First-principles data

PBEsol gives Hf4ZrN5 (Immm) a D(E) averaged from about 0.2 eV below to about 0.2 eV above EF of 0.283 states/eV per atom. PBEsol predicts that Cu2InScO4 (No. 164) has a shear modulus (VRH average) of 42.09 GPa, an aggregate Young's modulus Y (VRH) of 115.1 GPa, a c11 of 206.3 GPa, a c12 of 83.83 GPa and a c13 of 103.9 GPa. LAK predicts that HfTiN2 (P4/mmm) (+3% biaxial strain in the (001) plane) (remark: doubtful) has a strain-induced change in total energy of 33.21 meV atom⁻¹. Experimentally, unstrained LaAlO3 (amorphous) has a band gap of 5.6 eV. PBE0@PBE gives LaAlO3 (No. 140) (uniaxial strain ∥ [001]: +1%) a theoretical E_gap of 5.80 eV. r²SCAN gives Ga7AlN2Sb6 (No. 160) a D(E) averaged from about 0.4 eV below to about 0.4 eV above EF of 0.129 states/eV per atom. vdW-DF predicts that SiGe (No. 25) (biaxial ε∥ = +2.4%, (001) plane) has a strain-induced change in total energy of 10.29 meV atom⁻¹ and a mean in-plane stress σ∥ (positive = tensile) of 2.842 GPa. PBE gives Sr2RuHfO6 (No. 123) a formation energy from the elements of -2.57 eV/atom. PBEsol predicts that LiAlAs2O7 (No. 5) has a theoretical E_gap of 3.21 eV. LDA gives CoTiF6 (No. 123) (P4/mmm configuration, 67% heteroatomic pairs) a net magnetization of 0.38 μB/atom. r2SCAN+D3(BJ) predicts that HgMg3S2Se2 (No. 156) has a wavenumber of the lowest-lying optical phonon at the Brillouin zone centre (negative if imaginary) of 28.50 cm⁻¹. PBEsol gives Lu2Pb2O7 (C2/m) an effective mass of electrons of 0.30 m_0. PBEsol predicts that CrCuSeTe (No. 156) (uniaxial strain ∥ [0001]: -0.8%) (remark: doubtful) has a mean strain normal to the load axis of 0.322 %. PBEsol gives MnFeCo (No. 156) (uniaxial strain ∥ [11-20]: +1.6%) (remark: doubtful) a D(E) averaged from about 0.2 eV below to about 0.2 eV above EF of 1.373 states/eV per atom, a Fermi velocity averaged over the Fermi surface of 2.896 10⁵ m/s, a spin polarisation near the Fermi level of -4.43 %, a highest spin magnetic moment among all atomic sites of 0.787 Bohr magnetons, a strain-induced change in total energy of 3.455 meV atom⁻¹ and a uniaxial tensile stress (negative in compression) of 6.622 GPa. PBE predicts that ScInAl2N4 (No. 39) has a mh* (harmonic average over directions) of 1.241 m_0 and a total energy with respect to the I-4-ordered phase of 3.863 meV atom⁻¹. Experiment gives unstrained CsCl (Pm-3m) a volume of 35.04 Å³/atom (diffraction). PW91 gives B2 CsCl (biaxial ε∥ = -0.5%, (111) plane) a mean atomic volume of 36.5 Å³ per atom. SevenNet-0 (machine-learned potential) predicts that InAlAsP (No. 6) (remark: without LO-TO splitting) has a highest optical phonon frequency at Γ of 371 cm⁻¹.